compound  symmetry  method  volume [A^3/atom]  measured
Sc2Pd4ZnIn  R-3m  PBEsol  16  -
Sc8Sn2SeS5  Immm  HSE06  20  -
SrNiAl2  R3m  r²SCAN+rVV10  22  -
TiMo8  I4/mmm  r²SCAN+SOC  16  -
W4Ta7Mo5  P-43m  r2SCAN  17  -
Pd3Au2Al  Cmmm  PBEsol  15  -
Zr5Se7O  R3m  r2SCAN  23  -
NbOBr2  C2  MACE-MPA-0+D3(BJ) (machine-learned potential)  23  -
MgScZn3  Cmcm  MACE-MPA-0 (machine-learned potential)  18  -
LuInTeSe  Cm  PBEsol  29  -
CoCu3Al6  P3m1  PBEsol  14  -
Zr5TiN  Cm  BEEF-vdW  20  -
Ni5PdC2  C2  r2SCAN  10  -
BaSrCl4  R-3m  r2SCAN  31  -
Hf2ZrCoCu2Al3  Amm2  PET-OMat-S (machine-learned potential)  16  -
MgNi2In  P63/mmc  PBEsol  15  -
URuB4  Cmmm  r2SCAN  10  -
CaYAgAl  F-43m  PBEsol  24  -
LaBiO2Se  P21/m  SevenNet-l3i5 (machine-learned potential)  21  -
BaSr3Ir2O8  Amm2  PBEsol  14  -
Sn2SiGeS4Se4  P1  r²SCAN+D3(BJ)  23  -
Hg2Zn3Se4Te  R3m  MACE-MPA-0+D3(BJ) (machine-learned potential)  27  -
Rb2In2As2O  C2/m  PBEsol  27  -
Ag2Te2Se  C2/m  MACE-MPA-0 (machine-learned potential)  27  -
CaCd3O2S2  Pmm2  r2SCAN  18  -
InTaO4  Cmmm  MACE-MPA-0 (machine-learned potential)  13  InTaO4 (P2/c): volume = 11.98 Å³/atom (diffraction)
chalcopyrite MgSiP2  I-42d  PET-OMat-S+D3(BJ) (machine-learned potential)  20  volume = 20.65 Å³/atom (diffraction)
Ti2Pd2In  P4/mbm  r²SCAN+SOC  17  -
KTlTe2  I4/mcm  B3PW91  37  -
CaCdZn2  P21/m  PBEsol  20  -
LaAuCuPt  Cmc21  PET-MAD-S 1.6 (machine-learned potential)  20  -
Sr4CaS5  I4/mmm  r2SCAN  27  -